DFT results

compound; space group; system; method; remark; result; experiment
CaMgGa3 intermetallic; No. 119; (100) slab, t_film = 6.3 Å; r2SCAN; -; "mean distance to the nearest neighbour 2.695 Å; shortest distance between two atoms 2.491 Å"; -
AgAl3; P4/nmm; (110) surface, 6.1 Å film; mBEEF; -; density of states within about 0.2 eV of the Fermi level 0.411 states/eV per atom; -
zinc telluride ZnTe; No. 59; -; HSEsol; -; computed smallest direct gap 2.057 eV; ZnTe (cubic, F-43m): band gap = 2.2 eV (298 K)
PtCu2 intermetallic; -; (001) surface slab, around 11 Å in thickness; r2SCAN+SOC; -; density of states within about 0.2 eV of the Fermi level 0.474 states/eV per atom; -
TiV2Mo intermetallic; -; (110) surface slab, around 9 Å in thickness; r2SCAN; -; computed band gap 0.00 eV; -
Sr5Bi3 intermetallic; No. 193; Y atom occupying a Sr lattice site (3-fold site), 1 out of 20; r2SCAN; -; density of states within about 0.4 eV of the Fermi level 0.281 states/eV per atom; -
Al3Ga3N4P2; No. 156; -; r2SCAN; -; "lattice constant a 3.353 Å; lattice constant c 16.71 Å"; -
La3Zn2Al intermetallic; No. 123; (110) slab, t_film = 5.2 Å; HISS+SOC; doubtful; work function 2.80 eV; -
Au3Zn13 intermetallic; No. 38; neutral Au on the Zn site (site 4 of 7), 32-atom host supercell; PBEsol; doubtful; density of states within about 0.4 eV of the Fermi level 0.261 states/eV per atom; -
Ag2SiSeTe2; No. 36; -; PET-OMAD-S (machine-learned potential); -; "shear modulus (Hill average) 13.32 GPa; Young's modulus (Hill average) 36.53 GPa; highest zone-centre vibration of the computed cell 384.8 cm⁻¹; Poisson's ratio (Hill average) 0.371; longitudinal speed of sound in a polycrystal 3.341 km/s; transverse speed of sound in a polycrystal 1.513 km/s"; -
orthorhombic perovskite VScO3; -; -; PBEsol+DMFT; -; "largest lasting moment of a d shell in the paramagnet 1.907 μB; largest instantaneous moment of a d shell 2.135 μB"; -
ZrTaCo4 intermetallic; No. 216; Ir atom occupying a Co lattice site, 1 out of 16; r2SCAN; -; "density of states within about 0.4 eV of the Fermi level 1.035 states/eV per atom; spin polarisation near the Fermi level -0.37 %; net spin moment of the cell 19.77 μB; largest spin moment on one atom 1.507 μB"; -
V3WRh8 intermetallic; No. 12; -; PBEsol+DMFT; -; computed band gap 0.00 eV; -
Ba3SrZn8Al2Sn6; Fmm2; -; HSE06; -; energy of mixing from Ba2Zn4AlSn3 and Sr2Zn4AlSn3 in the P-4m2 structure 1.898 meV/atom; -
MnFe3Ni8 intermetallic; No. 22; -; PBEsol; -; "density of states within about 0.4 eV of the Fermi level 1.069 states/eV per atom; spin polarisation near the Fermi level -30.32 %; largest spin moment on one atom 2.821 μB"; -
SnZnCs2Te2Se2; No. 5; -; LDA; -; "longitudinal speed of sound in a polycrystal 2.684 km/s; transverse speed of sound in a polycrystal 1.456 km/s; elastic Debye temperature 150.8 K"; -
IrPtNi2Al4 intermetallic; No. 107; -; PBEsol; -; bulk modulus 194 GPa; -
Au3Cu13 intermetallic; No. 38; neutral interstitial B atom, Au-rich case, periodic cell with 32 atoms; PBEsol+D3(BJ); doubtful: it includes the strain energy of another functional's geometry; formation energy 1.20 eV; -
Mo3Rh intermetallic; No. 223; -; r2SCAN; -; volume 15.3 Å³/atom; -
beryllium tin lead antimonide Be2SnPbSb4; No. 82; -; PET-OMAD-S (machine-learned potential); -; bulk modulus 49 GPa; -
Rh5Al intermetallic; -; (101) surface slab, ~11 Å thick ({331} of the parent cubic lattice), outermost Rh replaced by Ir; PBEsol; -; "mean distance to the nearest neighbour 2.551 Å; height between the outermost atoms 9.595 Å; distance from a replaced site to the nearest atom of the rest of the film 2.473 Å"; -
hafnium molybdenum oxide HfMoO4; No. 141; neutral Mo on the Hf site, 24-atom host supercell; r2SCAN+rVV10; -; "net spin moment of the cell 10 μB; largest spin moment on one atom 1.453 μB"; -
hafnium platinum germanide HfPtGe; No. 62; neutral Ge vacancy defect, 24-atom host supercell; HSE06; -; computed gap between filled and empty levels 0.000 eV; -
La2Pt5Zn5 intermetallic; No. 47; neutral Pt vacancy defect (next to 4 Pt and 4 Zn), 24-atom host supercell; HSE06; -; density of states within about 0.4 eV of the Fermi level 0.362 states/eV per atom; -
lithium magnesium platinum antimonide LiMgPtSb; No. 216; (110) slab, t_film = 9.1 Å; r2SCAN; -; "mean distance to the nearest neighbour 2.688 Å; distance between the film's outermost nuclei 9.640 Å; shortest distance between two atoms 2.613 Å"; -
FePdNi; I4mm; neutral Ni-on-Fe antisite, 27-atom cell, from the pure elements; r2SCAN+rVV10; -; formation energy -0.06 eV; -
Fe7Co intermetallic; No. 139; (100) slab, t_film = 5.9 Å; HSE06; -; work function 4.68 eV; -
Cd2Hg8Se3STe6; Pm; -; PET-MAD-S 1.6 (machine-learned potential); -; formation energy -0.28 eV/atom; -
lutetium copper oxide LuCuO2; No. 166; (11-20) slab, t_film = 5.1 Å; PBEsol; -; electron affinity 2.23 eV; -
Ba8Sr3CaN4Bi4; No. 139; -; HSE06; doubtful: it includes the strain energy of another functional's geometry; energy of mixing from Ba2SrNBi and Ba2CaNBi in the P4/mmm structure 0.112 meV/atom; -
body-centered cubic Na; -; (111) slab, t_film = 9.6 Å; r2SCAN+D3(BJ); doubtful: the k-mesh, or the interpolation on it, may be too coarse; work function 2.49 eV; Na (Im-3m): work function = 2.75 eV
CoCaTeO6; No. 149; neutral interstitial Li atom, 27-atom host supercell; HISS; -; "net spin moment of the cell 2 μB; largest spin moment on one atom 2.100 μB"; -